First-principles data

| formula | symmetry | case | functional | remark | highest optical phonon frequency at Γ [cm^-1] | experimental value |
|---|---|---|---|---|---|---|
| tetragonal Bi2O2Se | No. 139 | - | GGA-PBE | without LO-TO splitting | 422 | - |
| PbSc2ZrO6 | R32 | - | SevenNet-l3i5+D3(BJ) (machine-learned potential) | without LO-TO splitting | 693 | - |
| rhombohedral HgGeO3 | No. 155 | - | SevenNet-l3i5 (machine-learned potential) | without LO-TO splitting | 651 | - |
| full-Heusler AlFe2Nb | - | +1.5% biaxial strain in (001), no Poisson relaxation | PET-OMat-S (machine-learned potential) | without LO-TO splitting | 324 | - |
| orthorhombic ordered NbAs0.5P0.5 | No. 44 | +0.5% uniaxial strain parallel to [100] | MACE-MPA-0 (machine-learned potential) | without LO-TO splitting | 288 | - |
| monoclinic GeSi2 | No. 12 | - | Tersoff (force field) | without LO-TO splitting | 532 | - |
| In4Te2SeS | Pm | - | MACE-MPA-0 (machine-learned potential) | without LO-TO splitting | 266 | - |
| Mo3S4Se2 | - | 2D form, strained -1% along both in-plane axes | Stillinger-Weber (force field) | without LO-TO splitting | 495 | - |
| Fe4PtNi2 | R-3m | - | EAM (force field) | without LO-TO splitting | 286 | - |
| YSc2InN4 | P2/m | -1% uniaxial strain along [001] | GGA-PBE | without LO-TO splitting | 599 | - |
| monoclinic NaGeI3 | No. 11 | - | PET-OMat-S (machine-learned potential) | without LO-TO splitting | 170 | - |
| rhombohedral InGaY2N4 | No. 160 | - | MACE-MPA-0+D3(BJ) (machine-learned potential) | without LO-TO splitting | 541 | - |
| hexagonal AlN | No. 194 | +1.5% uniaxial strain parallel to [11-20] | MEAM (force field) | without LO-TO splitting | 710 | AlN (F-43m): highest zone-centre phonon = 646 cm⁻¹ (film, infrared spectroscopic ellipsometry) |
| InN | F-43m | +1% uniaxial strain along [111] | GGA-PBE | without LO-TO splitting | 434 | InN (F-43m): highest zone-centre phonon = 457 cm⁻¹ (film, Raman scattering) |
| trigonal AlGa3As3Sb | No. 156 | - | GFN1-xTB (tight binding) | without LO-TO splitting | 370 | - |
| tetragonal ordered Sn0.5Ge0.5C7 | No. 115 | biaxial ε_∥ = +1%, (001) plane | GGA-PBE | without LO-TO splitting | 1171 | - |
| Ba2FeNbO6 | P4/mmm | - | GGA-PBEsol | not the ground state; without LO-TO splitting | 604 | - |
| trigonal AlGaBAs3 | No. 156 | - | r²SCAN | without LO-TO splitting | 632 | - |
| orthorhombic VBiO4 | No. 65 | - | GGA-PBEsol | without LO-TO splitting | 682 | VBiO4 (monoclinic, C2/c): highest zone-centre phonon = 825 cm⁻¹ (powder, Raman spectroscopy) |
| rhombohedral HgMgSeTe | No. 160 | - | PET-OMAD-S (machine-learned potential) | without LO-TO splitting | 242 | - |
| orthorhombic NiSi | No. 59 | biaxial ε_∥ = -0.75%, (001) plane | GGA-PBE | without LO-TO splitting | 398 | NiSi (Pnma): highest zone-centre phonon = 398 cm⁻¹ (film, Raman scattering at room temperature) |
| tetragonal NbZrN2 | No. 123 | +3.6% biaxial strain in (001), no Poisson relaxation | MACE-MPA-0 (machine-learned potential) | without LO-TO splitting | 378 | - |
| WSeTe | - | 2D form, strained +4.8% along both in-plane axes | MACE-MPA-0 (machine-learned potential) | without LO-TO splitting | 240 | - |
| trigonal GaBNAs | No. 156 | using the GaBNP cell parameters | MACE-MPA-0 (machine-learned potential) | without LO-TO splitting | 684 | - |
| tetragonal GaNO4 | No. 82 | - | GGA-PBEsol | without LO-TO splitting | 901 | - |
| GeSi3 | P-4m2 | - | GGA-PBEsol | without LO-TO splitting | 486 | Si0.75Ge0.25 (diamond-type random alloy, Fd-3m): highest zone-centre phonon = 502 cm⁻¹ (film, 300 K, Raman scattering) |
| wurtzite ZnS | P63mc | - | PBE+D3(BJ) | without LO-TO splitting | 341 | ZnS (F-43m): highest zone-centre phonon = 277 cm⁻¹ (Raman scattering at room temperature) |
| trigonal AlGa2P2As | No. 156 | - | GFN1-xTB (tight binding) | without LO-TO splitting | 366 | - |
| tetragonal NiCoFe2 | No. 123 | - | EAM (force field) | without LO-TO splitting | 278 | - |
| monoclinic TaAsO | No. 12 | - | MACE-MPA-0 (machine-learned potential) | without LO-TO splitting | 679 | - |
| rhombohedral SiO2 | No. 155 | - | GGA-PBE | without LO-TO splitting | 1123 | SiO2 (rutile (stishovite), P42/mnm): highest zone-centre phonon = 967 cm⁻¹ (Raman scattering) |
| tetragonal HfSe2 | No. 136 | - | GGA-PBEsol | without LO-TO splitting | 248 | - |